In experiments on Sr2Si (Pnma), the formation enthalpy is -119.1 kJ/mol (powder, 298 K, Knudsen effusion mass spectrometry and weight loss).
Task: estimate the DFT (r2SCAN) result for orthorhombic distrontium silicide (No. 62).
Answer: E_form -0.46 eV atom⁻¹